We ran HSE06 on Mg2Cd2SSe3 (P3m1) and found that its second-order elastic constant C33 is 82.03 GPa, its second-order elastic constant C44 is 15.51 GPa, its Poisson's ratio (Voigt–Reuss–Hill average) is 0.351, its longitudinal acoustic velocity (polycrystalline average) is 4.227 km/s, its vt (polycrystal) is 2.023 km/s and its elastic-constant Debye temperature TD is 226.6 K.
When the Y-Ga compound YGa (Cmcm) (+2% uniaxial strain along [100], other dimensions held) is calculated with BEEF-vdW, the electronic DOS in a window of about ±0.2 eV centered on the Fermi energy is 0.836 states/eV per atom and the average band velocity magnitude at EF is 2.924 10⁵ m/s.
We ran PBEsol on TaNbInB (P-3m1) (on the lattice of TaNbInC) and found that its bulk elastic modulus is 199 GPa.
We ran HSE06 on MgAgZn2Te4 (Ama2) and found that its electronic DOS in a window of about ±0.4 eV centered on the Fermi energy is 0.350 states/eV per atom.
When the In-Al compound InAl₂ (P3̄m1) (-1% biaxial strain in the (0001) plane) is calculated with rSCAN, the electronic DOS in a window of about ±0.2 eV centered on the Fermi energy is 0.402 states/eV per atom and the average band velocity magnitude at EF is 13.39 10⁵ m/s.
When Cu₃AgCd₂Si₂S₄Te₄ (C2) is calculated with MACE-MPA-0 (machine-learned potential), the enthalpy of formation is -0.31 eV per atom.
When the copper silicide Cu₅Si (C2/m) (on the lattice of Cu5Ge) is calculated with r2SCAN, the electronic DOS in a window of about ±0.2 eV centered on the Fermi energy is 0.281 states/eV per atom.
We ran PBEsol on the Ba-Co-Al compound Ba₂CoAl (R3m) and found that its second-order elastic constant C13 is 5.70 GPa, its second-order elastic constant C33 is 21.08 GPa, its second-order elastic constant C44 is 2.68 GPa, its Poisson's ratio (Voigt–Reuss–Hill average) is 0.404 and its longitudinal acoustic velocity (polycrystalline average) is 2.220 km/s.
When the Rh-Li compound Rh₇Li (Fm3̄m) is calculated with GFN1-xTB (tight binding), the lowest q = 0 optical phonon frequency ν_opt (minus sign if imaginary) is 106.4 cm⁻¹.
When the zirconium tungsten rhenium sulfide Zr₂WReS₈ (Pmm2) (+4.5% shear strain between [100] and [001]) is calculated with TPSS, the calculated energy gap is 0.00 eV.
We ran r2SCAN+D3(BJ) on SiSe2 (C2221) and found that its calculated energy gap is 2.26 eV. Measurements on SiSe2 (phase not stated) find a band gap of 2.4 eV.
When Ti₃Si₅C₈ (P3m1) (-1% biaxial strain in the (11-20) plane) is calculated with r2SCAN, the cell volume per atom is 11.2 Å³/atom.
When Mn2Co21B6 (Fm-3m) (at 1.5 GPa) is calculated with PBEsol, the net magnetic moment μ is 0.84 Bohr magnetons per atom.
When MnPd2Al4 (R-3m) (spins alternating (0001) planes) is calculated with PBEsol, the cell volume per atom is 14.8 Å³/atom.
We ran rev-vdW-DF2 on the vanadium niobium oxide VNbO₄ (P4̄m2) and found that its electronic DOS in a window of about ±0.2 eV centered on the Fermi energy is 0.275 states/eV per atom, its spin polarisation near the Fermi level is 80.65 % and its maximum local spin moment is 1.729 μB.
We ran HSE06 on the barium calcium copper arsenide BaCaCu₈As₄ (C2/m) (on the lattice of BaCaCu8P4) and found that its electronic DOS in a window of about ±0.4 eV centered on the Fermi energy is 0.258 states/eV per atom.
We ran PBEsol on the yttrium manganese iron silicide YMnFeSi₂ (F222) (I-4m2 order) and found that its electronic DOS in a window of about ±0.4 eV centered on the Fermi energy is 0.650 states/eV per atom, its spin polarisation near the Fermi level is -28.63 % and its maximum local spin moment is 2.110 μB.
When Mn₂GeBr₆ (P3̄1m) is calculated with HSE06, the net magnetic moment μ is 1.11 Bohr magnetons per atom.
When the tin zirconium lead oxide Sn₂ZrPbO₆ (P4mm) is calculated with r2SCAN, the calculated minimum direct band gap is 2.697 eV.
We ran r2SCAN on the V-W-Fe compound V₆WFe (Amm2) (+1% biaxial strain in the (001) plane) and found that its cell volume per atom is 13.2 Å³/atom.
When PtV2S6 (C2/m) is calculated with r2SCAN+D3(BJ), the cell volume per atom is 17.4 Å³/atom.
We ran r2SCAN on the Ru-Co-Cu compound RuCo₅Cu₂ (P6̄m2) (+2.25% shear strain between [11-20] and [0001]) and found that its electronic DOS in a window of about ±0.2 eV centered on the Fermi energy is 0.848 states/eV per atom, its spin polarisation near the Fermi level is -52.03 % and its maximum local spin moment is 1.856 μB.
When the barium thallium oxide Ba₂Tl₂O₅ (Ima2) is calculated with r2SCAN, the cell volume per atom is 18.3 Å³/atom. Experimentally, Ba2Tl2O5 (Pnma) has a volume of 18.17 Å³/atom (diffraction).
We ran rev-vdW-DF2 on the titanium silicide Ti₃Si (Pm3̄n) and found that its electronic DOS in a window of about ±0.2 eV centered on the Fermi energy is 1.512 states/eV per atom.